First-principles data

* S phase (MgCuAl2), (001) surface plane, 14.1-Å-thick slab: LDA (VWN) (remark: doubtful: it includes the strain energy of another functional's geometry) specific surface energy 1.65 J/m²
* (001)-oriented HfTiN2 surface (Pmmn), 5.3-Å-thick slab: MACE-MPA-0 (machine-learned potential) specific surface energy 2.26 J/m²
* alpha-wolfram, neutral H interstitial, 32-atom supercell, elemental reference states: PBEsol formation energy 0.78 eV
* (0001)-oriented GaAlO3 surface (R-3), 17.9-Å-thick slab: HSE06@PBE computed min. direct gap 5.304 eV; vs experiment: GaAlO3 (alloy, R-3c): band gap = 6.45 eV (film, XPS energy-loss onset)
* HfWCN (P3m1), (11-20) surface, 5.9 Å film: LDA computed bandgap energy 0.00 eV
* InGaAl4N6 (R3): PBE atomic volume 11.6 Å3/atom
* (010)-oriented ferroelectric orthorhombic hafnium dioxide surface, 5.1-Å-thick slab: rSCAN electron affinity (EA) 3.71 eV; vs experiment: HfO2 (phase not stated): electron affinity = 2.7 eV
* TaVO5 (Pnma), W substituting for V, 1 in 4: HSE06 computed largest spacing between adjacent energy levels near the Fermi level 3.202 eV, computed occupied-unoccupied gap 0.000 eV